Co3C (Pnma), -3.6% uniaxial strain along [100]
functional: PBEsol
net magnetic moment μ: 0.69 μ_B/atom

MnAgAl2 (P4/mmm), on the lattice of MnNiAl2
functional: PBEsol
net magnetic moment μ: 0.30 μ_B/atom

Co6Ag (P-3m1)
functional: PBEsol
net magnetic moment μ: 1.36 μ_B/atom

Hf3V2Se6Te4 (P3m1)
functional: PBE+D3(BJ)
net magnetic moment μ: 0.14 μ_B/atom

Cu2Br3 (R-3c)
functional: PBEsol
net magnetic moment μ: 0.09 μ_B/atom

AgCrMo3O8 (Cm)
functional: r2SCAN
net magnetic moment μ: 0.69 μ_B/atom

VTaGe2 (R-3m)
functional: optB88-vdW
net magnetic moment μ: 0.19 μ_B/atom

LaPrCF (R3m)
functional: rSCAN
net magnetic moment μ: 0.52 μ_B/atom

C15 ZrMn2
functional: PBE
net magnetic moment μ: 0.47 μ_B/atom

M'-DyTaO4
functional: PBEsol
remark: not the ground state
net magnetic moment μ: 0.83 μ_B/atom

Cr4GeS8 (F-43m), on the lattice of V4GeS8
functional: RPBE
net magnetic moment μ: 0.85 μ_B/atom

VFe (Pm-3m), -1.5% biaxial strain in the (001) plane, other dimensions held
functional: PBEsol
net magnetic moment μ: 0.37 μ_B/atom
experimental value: unstrained VFe (Pm-3m): net moment = 0.41 μB/atom (roughly)

TlMnPO4 (P2_1/c)
functional: r2SCAN
net magnetic moment μ: 0.00 μ_B/atom

GdB3O6 (C2/c)
functional: PBE+U
net magnetic moment μ: 0.70 μ_B/atom

RuWO5 (P4/mmm)
functional: r2SCAN
net magnetic moment μ: 0.31 μ_B/atom

VSnS4 (P3m1)
functional: PBE+D3(BJ)
net magnetic moment μ: 0.17 μ_B/atom